lutetium scandium germanide (LuSc3Ge4) (space group Cm)
functional: r2SCAN
theoretical band gap: 0.00 eV

(010)-oriented ordered Sn0.25Si0.25Ge0.5 surface (space group Pmc21), 14.2-Å-thick slab passivated with hydrogen
functional: HSE06
theoretical smallest direct gap: 0.924 eV

blossite (V2Cu2O7)
functional: PBEsol
remark: not the ground state
magnetic moment: 0.18 μB per atom

Li-Sr-Bi compound Li4SrBi2 (space group R-3m), (10-10) surface plane, slab thickness = 6.9 Å
functional: rev-vdW-DF2
ionization energy: 3.29 eV

tantalum nickel platinum silicide (Ta2NiPtSi2) (space group P-4m2)
functional: PBEsol
volume: 16.1 Å³ per atom

Hf-Fe-Ni compound Hf6Fe5Ni (space group Immm), (001) surface plane, slab thickness = 6.6 Å
functional: PBEsol
work function: 4.34 eV

RbBaBr3 (space group Pmmn), Ca substituting for Rb, 1 in 6
functional: LDA
remark: doubtful
net spin moment of the cell: 0.167 μB
largest spin moment on one atom: 0.067 μB

θ-CuAl2 (space group I4/mcm)
functional: r2SCAN+D3(BJ)
density of states within about 0.2 eV of the Fermi level: 0.319 states/eV per atom

lanthanum chromium arsenide (LaCrAs2), (11-20)-cut slab, slab thickness of about 8 Å, indexed in the ordered cell, La atoms nearest the surface replaced with Pr
functional: PBEsol
mean distance to the nearest neighbour: 2.588 Å
height between the outermost atoms: 6.095 Å
distance from a replaced site to the nearest atom of the rest of the film: 2.883 Å

tantalum palladium nickel telluride (TaPdNiTe3) (space group P21/m)
functional: rVV10
volume: 24.6 Å³ per atom

zircon-type VScO4 (space group I41/amd), Ga atom occupying a vanadium lattice site (Ga_V), 1 out of 8
functional: PBEsol
net spin moment of the cell: 2 μB
largest spin moment on one atom: 0.292 μB

Zr-Mo-Ir compound Zr2Mo3Ir (space group P63/mmc)
functional: MS-B86bl
theoretical band gap: 0.00 eV

Mg-Sc-Sn compound Mg2ScSn3 (space group Cmmm), (010) surface plane, slab thickness = 14.3 Å
functional: PET-OMat-S (machine-learned potential)
surface energy: 0.47 J/m²

La-Pt-Au-Al compound La2Pt3AuAl4 (space group P-4m2)
functional: r2SCAN+SOC
density of states within about 0.4 eV of the Fermi level: 0.621 states/eV per atom

Fe2Co3, (0001) film, about 8 Å thick ({111} on the underlying cubic axes), with Mn for the outermost Co
functional: PBEsol+SOC
work function: 3.76 eV

vanadium molybdenum tantalum oxide (VMoTaO6) (space group P-421m)
functional: r2SCAN
density of states within about 0.4 eV of the Fermi level: 0.310 states/eV per atom

TaSc2BC (space group C2)
functional: PBEsol
volume: 15.0 Å³ per atom

ZrTi3C2 (space group P-3m1), P substituting for C (next to 6 Ti), 1 in 12
functional: PBEsol
density of states within about 0.4 eV of the Fermi level: 0.814 states/eV per atom

tetragonal TiBaO3 (space group P4mm), Ca atom occupying a Ba lattice site (Ca_Ba), 1 out of 8
functional: r2SCAN+rVV10
remark: doubtful: it includes the strain energy of another functional's geometry
substitution energy: 0.37 eV

ZnAcPO (space group R-3m)
functional: HSE06
theoretical widest gap near the Fermi level: 1.835 eV
theoretical gap between filled and empty levels: 1.835 eV

tantalum aluminum oxide (Ta2AlO6) (space group P42/mnm), (001) surface plane, slab thickness = 4.5 Å
functional: PET-OMat-S (machine-learned potential)
surface energy: 2.38 J/m²

Ta-Mo compound Ta7Mo (space group R-3m), (11-20) surface plane, slab thickness = 11.5 Å
functional: rev-vdW-DF2
remark: doubtful: it includes the strain energy of another functional's geometry
surface energy: 2.77 J/m²

Ni-Cu-Al compound Ni6Cu5Al (space group Immm), (001) surface plane, slab thickness = 5.3 Å
functional: r2SCAN+rVV10
surface energy: 2.50 J/m²

Pt-Cu-In compound Pt9CuIn2 (space group P4/mmm), neutral Pt-site vacancy (V_Pt) (site 4 of 4), 24 atoms/cell
functional: PBEsol
density of states within about 0.4 eV of the Fermi level: 0.780 states/eV per atom

niobium molybdenum silicide (Nb2Mo3Si10) (space group Fmmm), (001) surface plane, slab thickness = 11.4 Å
functional: HSE06
remark: doubtful: it includes the strain energy of another functional's geometry
surface energy: 2.19 J/m²

Pt-Ni compound Pt3Ni (space group R-3m), (11-20) surface plane, slab thickness = 6.8 Å
functional: PBEsol
work function: 5.05 eV

magnesium copper germanide (Mg4Cu3Ge) (space group C2/m)
functional: LDA
density of states within about 0.4 eV of the Fermi level: 0.283 states/eV per atom

(100)-oriented Zn4O3S surface (space group I-42m), slab thickness = 11.9 Å
functional: r2SCAN
electron affinity: 4.32 eV

Sc2CrPt9 (space group P4/mmm), neutral Pt vacancy (site 1 of 4), 24-atom cell
functional: PBEsol
density of states within about 0.4 eV of the Fermi level: 0.744 states/eV per atom
spin polarisation near the Fermi level: 30.17 %
net spin moment of the cell: 3.393 μB
largest spin moment on one atom: 2.376 μB

hafnium cobalt germanide (Hf2Co3Ge), (10-10)-cut slab, slab thickness of about 9 Å, indexed in the ordered cell, Co atoms nearest the surface replaced with Mn
functional: HISS
magnetic moment: 0.84 μB per atom

chalcopyrite MgSiP2 (space group I-42d), Co atom occupying a Mg lattice site (Co_Mg), 1 out of 16
functional: r2SCAN
theoretical widest gap near the Fermi level: 1.179 eV
theoretical gap between filled and empty levels: 1.179 eV
experimental value: undoped MgSiP2 (chalcopyrite, I-42d): band gap 2.34 eV (UV-vis-NIR transmittance)

calcium ruthenium oxide (Ca2Ru2O7) (space group I41/amd), S atom occupying an O lattice site (S_O) (next to 4 Ca), 1 out of 28
functional: r2SCAN
density of states within about 0.4 eV of the Fermi level: 0.554 states/eV per atom